Q: What does r²SCAN give for Gd2In (space group P63/mmc)?
A: The density is 8.23 g/cm^3, the energy relative to competing phases is -22 meV/atom, the cohesion energy is 3.96 eV atom⁻¹ and the density of states at the Fermi energy is 0.85 per eV per atom.

Task: estimate the HSE06 result for Mg2Te3O8 (space group C2/c).
Answer: calculated lowest direct bandgap 4.85 eV and calculated band gap with SOC 4.76 eV

Q: What does PBEsol give for the (311) surface of spinel ZnGa2O4 (space group Fd-3m) (remark: may be polar)?
A: The γ_surf is 1.42 J/m2.

Task: estimate the r²SCAN result for HoFe2Si2 (space group I4/mmm) (remark: 4f moments left out).
Answer: total magnetic moment per atom 1.00 Bohr magnetons per atom

Task: estimate the RPBE result for a (1 0 0) slab of A15 trimolybdenum silicide.
Answer: adsorption energy of atomic hydrogen at the GGA-RPBE level -0.73 eV, RPBE adsorption energy of OH -1.018 eV and RPBE ΔΔE_ads (H − OH) 0.29 eV

Task: estimate the HSE06 result for Sr2MgTeO6 (space group C2/m).
Answer: calculated VBM–CBM gap 4.73 eV

Task: estimate the r²SCAN result for Ca3Y4S8 (space group R-3m).
Answer: Wulff-averaged surface energy 0.599 J/m2, fractional area of the dominant set of symmetry-equivalent faces on the Wulff polyhedron 99 %, flatness of the Wulff construction 1, elongation of the crystal's equilibrium form 1.01, particle sphericity from the Wulff construction 0.81 and formation energy of a 5-nanometer particle -2.265 eV atom⁻¹

Task: estimate the r²SCAN result for Mg8V5O16 (space group P-1).
Answer: total magnetic moment per atom 0.00 Bohr magnetons per atom

Task: estimate the r²SCAN+rVV10 result for the neutral v_Se defect in Cd2ZnSe3 (space group Imm2).
Answer: total magnetic moment difference (cell with one vacancy minus perfect cell) 0.00 Bohr magnetons

Task: estimate the r²SCAN result for La3Ta2N6 (space group I4/mmm).
Answer: atomic volume 15.2 Å³ per atom
As measured, it has a volume of 15.38 Å³/atom (293 K, diffraction).

Q: What does r²SCAN+rVV10 give for CaZnBi2 (space group P4/nmm)?
A: The formation energy from the elements is -0.46 eV atom⁻¹.

Q: What does PBEsol give for NiZnGa4 (space group I4/mcm)?
A: The shear modulus is 41 GPa and the E is 109 GPa.

Task: estimate the r²SCAN result for GaIrO4 (space group Cmmm).
Answer: bulk modulus B 236 GPa

Q: What does r²SCAN give for Zr2TiN (space group Immm)?
A: The atomic volume is 16.9 Å³ per atom.

Q: What does r²SCAN give for EuGe2-type calcium disilicide (space group P-3m1)?
A: The atomic volume is 21.4 Å³ per atom.
Measurements on it find a volume of 22.25 Å³/atom (diffraction).

Q: What does r²SCAN+rVV10 give for In2AsS (space group P4/mmm)?
A: The elongation of the crystal's equilibrium form is 1.14, the flatness of the Wulff construction is 1, the fractional area of the dominant set of symmetry-equivalent faces on the Wulff polyhedron is 44 %, the Wulff-averaged surface energy is 0.58 J/m2, the formation energy of a 5-nanometer particle is -0.355 eV atom⁻¹ and the particle sphericity from the Wulff construction is 0.92.